CuPt-ordered GaAlAs2 [R3m], (11-20) facet, 6.1 Å film by r²SCAN => electron affinity 4.87 eV
Cd4As2S [P3m1] by PET-OMat-S (machine-learned potential) => mean atomic volume 30.4 Å^3/atom
MgGeAs2 [I-42d] by SevenNet-0 (machine-learned potential) => K_0 49 GPa
Ta2O5 [Cmmm] by SCAN (remark: doubtful: it includes the strain energy of another functional's geometry) => E_form -3.08 eV/atom [experiment: Ta2O5 (phase not stated): formation enthalpy = -489 kcal/mol, or -3.029 eV/atom (298 K)]
Sr2TiSnO6 [I4/m] by r²SCAN => lattice constant a 5.608 angstrom, lattice parameter c 8.040 angstrom, calculated density 5.750 g/cm^3, average nearest-neighbor distance 2.103 angstrom, smallest interatomic separation 1.961 angstrom
ThPt2Si2 [P4/nmm] by SevenNet-l3i5 (machine-learned potential) => E_form -1.13 eV/atom
SnGe6C [P3m1], In substituting for Sn, 1 in 4 by GGA-PBEsol => lattice constant a 3.878 angstrom, lattice parameter c 12.94 angstrom, average nearest-neighbor distance at the 3-coordinate dopant site 2.356 angstrom, relative change in volume per atom -0.191 %
hexagonal FeSe [P63/mmc] by GGA-PBE => mean atomic volume 15.9 Å^3/atom [experiment: volume = 17.02 Å³/atom (diffraction)]
In2GaAlO6 [P-6m2], N on the O site (N_O) (next to 1 Al), 1 in 24 by LDA => total spin moment m_s of the cell 1 μ_B, maximum site-projected spin moment 0.417 μ_B
NaBi, slab model of the (110) surface, about 12 Å thick ({100} on the underlying cubic axes), with Cd for the outermost Na by SCAN => WF 4.52 eV
SnBiSbTe4 [R3m] by rev-vdW-DF2 => theoretical band-gap energy 0.23 eV
Ta2Si [Fm-3m], P substituting for Si, 1 in 8 by SevenNet-l3i5 (machine-learned potential) => substitution energy -1.14 eV
HgZnSnSe3S [P1] by GGA-PBEsol => CBM effective mass 0.11 m₀
Cd3ZnTe4 [P-43m] by Stillinger-Weber (force field) => mean atomic volume 32.5 Å^3/atom
L21 Co2ZnGe by GGA-PBEsol => lattice constant a 5.665 angstrom, calculated density 9.348 g/cm^3, average nearest-neighbor distance 2.453 angstrom, smallest interatomic separation 2.453 angstrom [experiment: a = 5.74 Å (MnCu2Al type)]
WSeS [P-6m2] by LDA => theoretical widest gap in the density of states around E_F 0.810 eV, theoretical highest occupied to lowest unoccupied eigenvalue gap 0.810 eV [experiment: WSeS (P3m1): optical gap = 1.84 eV (film, 1 layer, photoluminescence band centre)]
RhCo2 [Immm], (0 0 1) facet, 15.4 Å film by GGA-PBEsol => total magnetic moment per atom 1.42 Bohr magnetons per atom
Mo3Se2S4 [P1] by LDA (remark: doubtful: it includes the strain energy of another functional's geometry) => E_form -1.03 eV/atom
AsP [C2], two-dimensional crystal, 1 layer by PBE+D3(BJ) => E_form 0.20 eV/atom
CsCl-type MgRh [Pm-3m], neutral B interstitial, 32-atom cell by GGA-PBE => DOS within ~0.4 eV of E_F 0.544 states/eV per atom
Na2TaNbO6 [R3] by GGA-PBE => CBM effective mass 0.73 m₀
TiSe2, sheet by PBEsol+SOC => DOS within ~0.4 eV of E_F 0.301 states/eV per atom
Ga2TeSe, two-dimensional crystal by r²SCAN (remark: doubtful) => VBM depth below vacuum 5.40 eV
CoNb3S6 [P6322] by PET-OMat-S (machine-learned potential) => E_form -1.01 eV/atom